Computed values

compound, space group, case, theory, remark, result, expt.
SnCuAg2, P21/m, -2.4% biaxial strain in the (001) plane, PET-OMat-S (machine-learned potential), -, cell volume per atom 17.8 A^3/atom, -
rock-salt CsCl, Fm-3m, -, PBEsol, -, cell length a 6.902 Å; volumetric mass density 3.401 g/cm^3; mean NN distance 3.451 Å, "a = 7.02 Å (β, rock salt, near transition point, 445 C), density = 3.23 g/cm³ (halite type, high-temperature phase)"
VTaN2, P3m1, -, PET-OMat-S (machine-learned potential), doubtful: it relaxed to a cell whose proportions differ from the given one's by over 8%, lowest zone-center optical phonon frequency (negative if imaginary) 108.6 1/cm, -
Nb2EuO6, P4/mmm, -1% uniaxial strain along [001], PBEsol, -, cell length a 3.928 Å; unit-cell parameter c 7.845 Å; volumetric mass density 5.950 g/cm^3; mean NN distance 2.032 Å; shortest Nb–neighbor distance in the first coordination shell 1.899 Å; maximum distance from Nb to its first-shell neighbors 2.024 Å, -
Ti7HfSi8, Cm, -, PET-OMat-S (machine-learned potential), -, isotropic shear modulus μ (Hill approximation) 91.94 GPa; modulus of elasticity (Hill average) 227.8 GPa; Poisson's ratio (Voigt–Reuss–Hill average) 0.239; longitudinal sound speed in the polycrystalline material 7.304 km s⁻¹; transverse acoustic velocity vT in polycrystalline form 4.279 km s⁻¹; Debye temperature derived from elastic moduli 569.5 K, -
hexagonal-diamond Ge, P63/mmc, -, GFN1-xTB (tight binding), -, cell volume per atom 24.3 A^3/atom, "Ge (Fd-3m): volume = 22.63 Å³/atom (298 K, diffraction)"
Nb2O5, P21/m, -, PBE+D3(BJ), -, volumetric mass density 4.887 g/cm^3; mean NN distance 1.843 Å; cell length a 6.691 Å; unit-cell edge length b 3.809 Å; unit-cell parameter c 7.089 Å; lattice angle β of the conventional cell 90.14 deg, Nb2O5 (phase not stated): density = 4.47 g/cm³ (given as specific gravity)
La3Ge7, Cmmm, -, PBEsol, -, cell length a 4.159 Å; unit-cell edge length b 25.19 Å; unit-cell parameter c 4.308 Å; volumetric mass density 6.807 g/cm^3; mean NN distance 2.931 Å, -
WMoO6, P4/nmm, +0.5% biaxial strain in the (001) plane, SevenNet-l3i5 (machine-learned potential), -, cell volume per atom 14.7 A^3/atom, -
Li2PdO2, C2/m, -, PBE, -, cell volume per atom 10.6 A^3/atom, Li2PdO2 (Immm): volume = 10.41 Å³/atom (diffraction)
Mo3HfN4, C2/m, +2.4% uniaxial strain along [100], PBE, -, cell length a 12.76 Å; unit-cell edge length b 2.919 Å; unit-cell parameter c 5.018 Å; volumetric mass density 10.16 g/cm^3; mean NN distance 2.197 Å; shortest Mo–neighbor distance in the first coordination shell 2.175 Å, -
ZrMoN2, P-3m1, -, PBEsol+SOC, -, cell volume per atom 10.9 A^3/atom, -
TiWS3Se, P3m1, -, GFN1-xTB (tight binding), doubtful: it relaxed to a cell whose proportions differ from the given one's by over 8%, cell volume per atom 17.1 A^3/atom, -
TiCo6SiGe5, P6mm, -0.75% uniaxial strain along [0001], SevenNet-l3i5 (machine-learned potential), -, strain energy 0.670 meV per atom; uniaxial stress (tension positive) -2.249 GPa, -
GeSi3O8, P3, -2.4% biaxial strain in the (0001) plane, PBEsol, -, cell length a 4.961 Å; unit-cell parameter c 8.807 Å; volumetric mass density 2.520 g/cm^3; mean NN distance 1.625 Å; shortest Ge–neighbor distance in the first coordination shell 1.719 Å; maximum distance from Ge to its first-shell neighbors 1.737 Å, -
V3YCa2O8, P-1, -, PBE+U, -, cell length a 3.859 Å; unit-cell edge length b 3.947 Å; unit-cell parameter c 11.85 Å, -